First-principles data

Compound  Space group  System  experiment  Theory  Remark  Result
In2Ga2S3Se  P3m1  neutral Ga vacancy (site 2 of 2), vs. pure elements, 32 atoms/cell  -  SevenNet-l3i5+D3(BJ) (machine-learned potential)  -  defect formation enthalpy ΔH_f 2.14 eV
yttrium thorium phosphide YThP4  Pmn21  -  -  GGA-PBEsol  -  average volume per atom 19.7 Å³/atom
Ba2ZrPbO6  Fm-3m  -  -  GGA-PBE  -  calculated widest gap in the density of states around E_F 2.517 eV; calculated electronic gap between occupied and empty levels 2.517 eV
zinc-blende ZnTe  -  -  -  DFT-LDA  -  birefringence n_∥ − n_⊥ relative to the optic axis 0.000
Ti4GeSi7  C2  Ta-on-Ti substitution (site 2 of 3), 1 in every 8 substituted  -  WC  doubtful: it includes the strain energy of another functional's geometry  ΔE_sub 0.22 eV
As4S3Se3  Cm  -  -  PBE+D3(BJ)  -  formation energy -0.16 eV per atom
Ca2Mg4AsN3  Cm  neutral As vacancy, 50-atom simulation cell  -  PBE+D3(BJ)  doubtful: the moment doesn't fit the electron count, so bands are partly filled on this k-mesh  net spin magnetic moment per cell 0.893 Bohr magnetons; highest spin moment of any atom 0.034 Bohr magnetons
titanium silicide TiSi  Cmmm  (010) surface plane, film thickness 4.1 Å  -  GGA-PBEsol  -  average nearest-neighbor distance 2.603 Å; height difference between the highest and lowest nuclei in the film 2.076 Å; minimum nearest-neighbour distance 2.581 Å
Co3Pd intermetallic  Imm2  (100) surface plane, film thickness 7.7 Å  -  r²SCAN  doubtful: it includes the strain energy of another functional's geometry  surface energy 2.00 J m-2
RhCo intermetallic  Amm2  (010) surface plane, film thickness 7.4 Å  -  GGA-PBEsol  -  surface energy 2.72 J m-2
Ta2AsP  Imm2  -  -  RPBE  -  mean density of states in a window of roughly ±0.2 eV centred on E_F 0.137 states/eV per atom
zinc-blende GaSb (110) surface  F-43m  film thickness 8.6 Å  ionisation energy 4.79 eV (single crystal, (110) face, 1x1 surface)  DFT-LDA  -  VBM depth below vacuum 4.62 eV
IrCu2 intermetallic  P-3m1  -1.5% biaxial strain in the (0001) plane ({111} of the parent cubic lattice)  -  GGA-PBE  -  mean density of states in a window of roughly ±0.4 eV centred on E_F 0.667 states/eV per atom
scheelite-type AgReO4  -  -  volume 14.18 Å³/atom (297 K, diffraction)  GGA-PBEsol  -  average volume per atom 13.5 Å³/atom
nickel lead phosphide NiPb3P4  I-42m  -  -  MACE-MPA-0 (machine-learned potential)  without LO-TO splitting  highest-frequency Γ mode without LO–TO splitting 302 cm⁻¹
H4FeMnO4  P2/m  Al-on-Mn substitution, 1 in every 4 substituted  -  rVV10  not the ground state  net spin magnetic moment per cell 30.07 Bohr magnetons; highest spin moment of any atom 4.151 Bohr magnetons